1. ordered GaAs0.8Sb0.2 in I-4m2: MACE-MPA-0 (machine-learned potential) mean atomic volume 24.8 Å3/atom
2. ThCs2Cl4IBr in Cm: SCAN+rVV10 mean atomic volume 36.2 Å3/atom
3. Ga2LuYTe6 in Cm: r2SCAN+D3(BJ)-ATM mean atomic volume 33.7 Å3/atom
4. V2NiSi2 in Immm: HSE mean atomic volume 12.3 Å3/atom
5. GaZrSi in P-6m2: LDA mean atomic volume 16.4 Å3/atom
6. PbCa4O5 in I4/m: SevenNet-l3i5 (machine-learned potential) mean atomic volume 15.0 Å3/atom
7. double perovskite LuLiCs2Cl6: r²SCAN mean atomic volume 28.2 Å3/atom
8. HfSiO4 (hafnium silicate) in I-4m2: GGA-PBEsol mean atomic volume 11.3 Å3/atom [expt.: HfSiO4 (I41/amd): volume = 10.73 Å³/atom (diffraction)]
9. CaSbN in P21/m: HSE mean atomic volume 20.7 Å3/atom
10. ZnCaSi2 in R-3m: AM05 mean atomic volume 19.2 Å3/atom
11. FeMnBaP2 in I-4m2: r2SCAN+rVV10 (remark: doubtful: the cells may be in different spin or electronic states, so their differences needn't come from the stated change) mean atomic volume 19.1 Å3/atom
12. InB3AsPSb2 in P1: r²SCAN mean atomic volume 18.4 Å3/atom
13. Ga3RuCaLi in R3m: PET-OMAD-S (machine-learned potential) mean atomic volume 17.2 Å3/atom
14. GaRhRuZr in F-43m: TPSS mean atomic volume 15.4 Å3/atom
15. Ba4H4At3Cl in I4mm: optB86b-vdW mean atomic volume 28.6 Å3/atom
16. InTaHf2C in P4/mmm: r²SCAN mean atomic volume 17.6 Å3/atom